formula & space group & system & theory & remark & result & observed \\
\hline
trigonal barium silicide & P-3m1 & - & DFT (LDA) & - & theoretical band gap 0.00 eV & BaSi2 (orthorhombic, BaSi2 type, Pnma): band gap = 1.3 eV (300 K, indirect; one of two listed values) \\
Ba2SrMgS4 & P2/m & - & MACE-MPA-0 (machine-learned potential) & - & enthalpy of formation -1.82 eV per atom & - \\
TiNbCo2Cu2 & P-3m1 & - & BEEF-vdW & - & atomic volume 13.2 Å^3/atom & - \\
CrMnAsP & P21 & 2 + 2 superlattice & DFT-PBEsol & - & average bond length from As to its 8 closest atoms 2.532 Å; average bond length from P to its 8 closest atoms 2.416 Å & - \\
Ba4Sb2Sn2AsP & P-1 & SL with (m, n) = (2, 2) & DFT-HSE06 & doubtful: the gap is so narrow that the bands may be crossed or inverted & theoretical band gap 0.13 eV & - \\
CdHgSeS & R-3m & SL with (m, n) = (2, 2) & DFT-r2SCAN & - & N(E) within ~0.4 eV of EF 0.349 states/eV per atom & - \\
ZrTiMn2Co2 & P-4m2 & SL with (m, n) = (2, 2) & DFT-PBEsol & - & enthalpy of formation -0.30 eV per atom & - \\
Ge4SeSTe2 & Pm & SL with (m, n) = (2, 2) & rev-vdW-DF2 & - & atomic volume 26.3 Å^3/atom & - \\
Pb2SeS & P4/mmm & SL with (m, n) = (1, 1) & DFT (LDA) & - & modulus of rigidity (Hill average) 33.75 GPa; VRH Young's modulus 85.61 GPa; isotropic Poisson ratio (VRH) 0.268; longitudinal wave velocity of the polycrystalline aggregate 3.577 km s⁻¹; polycrystalline transverse sound velocity 2.013 km s⁻¹; θD^el 224.6 K & - \\
Hf3Ti3Al2 & Pmm2 & 1 + 1 superlattice & DFT-PBEsol & - & N(E) within ~0.4 eV of EF 0.953 states/eV per atom & - \\
NbS2H & R3m & - & SCAN+rVV10 & - & atomic volume 15.2 Å^3/atom & - \\
FeCoRuGe & F-43m & SL with (m, n) = (1, 1) & BLYP & - & net magnetic moment μ 1.14 μ_B/atom & FeCoRuGe (F-43m): saturation moment per atom = 1.25 μB (5 K, isothermal magnetisation) \\
L10 VRh & - & - & DFT-PBEsol & - & N(E) within ~0.4 eV of EF 1.082 states/eV per atom & - \\
Zr3In & Pm-3n & - & DFT-PBEsol & - & theoretical band gap 0.00 eV & - \\
CuSF & C2/m & - & r2SCAN+D3(BJ) & - & unit-cell parameter b 5.051 Å; unit-cell parameter c 7.300 Å; D_calc 4.429 g cm⁻³; mean nearest-neighbor separation 1.947 Å; β (conventional cell) 96.63 degrees; average bond length from Cu to its 3 closest atoms 2.076 Å & - \\
ScInAl2Sb4 & P3m1 & SL with (m, n) = (1, 1) & MS0 & doubtful: it includes the strain energy of another functional's geometry & enthalpy of formation -0.16 eV per atom & - \\